1. O3-NaCoO2 in R-3m, at 15 GPa: PBE lattice constant a 2.858 Å, lattice constant c 14.97 Å, density 5.359 g/cm³, mean distance to the nearest neighbour 1.998 Å, shortest distance from O to its first shell of neighbours 1.916 Å, longest distance from O to its first shell of neighbours 1.916 Å [expt.: NaCoO2 (O3-type layered, R-3m) at ambient pressure: a = 2.886, c = 15.587 Å (300 K, hexagonal setting, synchrotron powder XRD)]